[r²SCAN] Y₆Cu₄AgAu (I4/mmm): bulk elastic modulus = 77 GPa
[HSE06] Fr₂AsOF₅ (I4mm), at 4.5 GPa: theoretical lowest direct band-gap energy E_dir = 5.374 eV, harmonic mean of the directional hole effective masses = 1.710 m0
[r²SCAN] PuRu (Pm3̄m) (remark: doubtful): volume = 19.6 A^3/atom [lab value: volume = 19.03 Å³/atom (diffraction)]
[PBEsol] Cs2Ag2ZrSe4 (P1): effective mass of electrons = 1.20 m0
[r²SCAN] Zr₄AgC₂Bi (P6̄m2): mass density = 8.091 g/cm^3, mean nearest-neighbour distance = 2.511 Å, length of lattice vector a = 3.385 Å, lattice parameter c = 14.59 Å, average of the 6 shortest interatomic distances from the Ag site = 3.068 Å
[r²SCAN] CuAlF4 (P-43m), at 4 GPa: effective mass of electrons = 0.55 m0
[DD-r2SCANH+SOC] NaNCO (Cmcm): theoretical lowest direct band-gap energy E_dir = 8.885 eV
[HSEsol] Ag₂Se₃ (Fdd2): theoretical lowest direct band-gap energy E_dir = 0.968 eV
[PBEsol] Ag2O3 (Fdd2), -2% biaxial strain in the (100) plane: volume = 12.0 A^3/atom [lab value: unstrained Ag2O3 (Fdd2): volume = 12.36 Å³/atom (diffraction)]
[EAM (force field)] AgCu₈ (C2/m) (remark: without LO-TO splitting): highest Γ-point phonon frequency = 235 1/cm
[LAK] Hf₂ZrN₂ (R3m), at 5 GPa: 589 nm reflectivity = 48.11 %, refractive index at 589 nm = 2.695, extinction coefficient at 589 nm = 2.669, refractive index at 193 nm = 2.447, extinction coefficient at 193 nm = 1.438
[PBEsol] ScIn₃S₆ (R3̄), (101̄0) plane strained biaxially by +0.5%: E_strained − E_unstrained = 0.348 meV atom⁻¹, average in-plane stress (σxx + σyy)/2 (tensile > 0) = 0.570 GPa
[GW (G0W0@HSE06)] Ag₃LaAs₂ (P3̄m1): theoretical E_gap = 0.19 eV
[r2SCAN-L] Mn₂B (Fddd), [001], [100] shear strain component = +3.6%: N(E) within ~0.4 eV of EF = 0.993 states/eV per atom
[HLE17] CoNi2CuSn4 (P3m1): theoretical E_gap = 0.00 eV
[HSE06] β-tridymite SiO2 (P63/mmc), +2.25% shear strain between [11-20] and [0001]: effective mass of electrons = 0.60 m0 [lab value: SiO2 (amorphous): electron mass = 0.5 m_e (film, tunnelling effective mass, thermally grown thin oxide, Fowler-Nordheim tunnelling)]
[HSE06] Y2O (I41/amd): N(E) within ~0.2 eV of EF = 0.414 states/eV per atom
[SevenNet-0 (machine-learned potential)] SnO₂ (Fd3̄m): volume = 15.4 A^3/atom [lab value: SnO2 (P42/mnm): volume = 11.91 Å³/atom (diffraction)]
[HSE06] AgFe2SbTe4 (Aem2) (remark: not the ground state): net magnetization = 1.00 μ_B/atom
[MACE-MPA-0 (machine-learned potential)] Pb₄SSe₂Te (P4/mmm): C44 = 12.07 GPa, polycrystalline Poisson's ratio ν (Hill average) = 0.294, polycrystalline longitudinal sound velocity = 2.998 km/s, transverse sound velocity vt of the polycrystalline aggregate = 1.618 km/s, θD from elastic constants = 171.2 K
[HSE06] Co₆Sn₅Al (Cmmm), (010) plane strained biaxially by +1.2%: net magnetization = 0.47 μ_B/atom
[HSE06+BSE] Na₂TiF₆ (P3̄1m): Eb^exc of the direct-exciton ground state = 3.894 eV, lowest bright exciton energy = 4.028 eV, index of refraction at 589 nm (excitons included) = 1.593 [lab value: Na2TiF6 (hexagonal, P321): refractive index = 1.412 (at 589 nm, along c)]
[r2SCAN+D4] InN, [11̄00], [112̄0] shear strain component = +2.25%: E_strained − E_unstrained = 1.378 meV atom⁻¹, shear stress = 1.269 GPa
[HISS] CrPt₉Au₂ (P4/mmm), keeping the CrPt₉Cu₂ lattice: net magnetization = 0.47 μ_B/atom